At the DFT (PBEsol) level, Nb₂AlNi [Pmm2] (8 GPa) shows a cell volume per atom of 14.5 Å³ per atom.
According to DFT-LDA, InBAs2 [R3m] has a cell volume per atom of 20.3 Å³ per atom.
At the PET-MAD-S 1.6 (machine-learned potential) level, PtRhAl₄ [P4/mmm] (ε_[100] = +3%, uniaxial) shows a cell volume per atom of 17.4 Å³ per atom.
According to PET-MAD-S 1.6 (machine-learned potential), TaNbC₂ [R-3m] (biaxially strained by +2.25% in the (0001) plane) has a cell volume per atom of 11.5 Å³ per atom.
At the PET-OMat-S+D3(BJ) (machine-learned potential) level, Ga₂S₂Te [I4₁md] (biaxially strained by +2.4% in the (001) plane) shows a cell volume per atom of 25.9 Å³ per atom.
Experiment gives Sr2GaTaO6 (I4/m) a volume of 12.27 Å³/atom (298 K, diffraction). At the PET-OMat-S (machine-learned potential) level, Sr₂GaTaO₆ [I4/m] shows a cell volume per atom of 12.7 Å³ per atom.
At the DFT (PBEsol) level, VPdTe2S2 [P2/m] shows a cell volume per atom of 20.9 Å³ per atom.
Experiment gives Ni2MnIn (Fm-3m) a volume of 14.01 Å³/atom (diffraction). At the SevenNet-0 (machine-learned potential) level, Ni₂MnIn [Fm-3m] shows a cell volume per atom of 13.9 Å³ per atom.
According to PET-MAD-S 1.6+D3(BJ) (machine-learned potential), AlB₃N₄ [Imm2] has a cell volume per atom of 10.2 Å³ per atom.
Measurements on unstrained SnO2 (P42/mnm) find a volume of 11.91 Å³/atom (diffraction). According to DFT (PBE), tetragonal rutile SnO₂ (biaxially strained by +1.6% in the (001) plane) has a cell volume per atom of 12.9 Å³ per atom.
At the DFT (PBEsol) level, CdPbPSb [R3m] shows a cell volume per atom of 31.5 Å³ per atom.
At the DFT (PBE) level, HfTiSiGe [Pmma] shows a cell volume per atom of 17.0 Å³ per atom.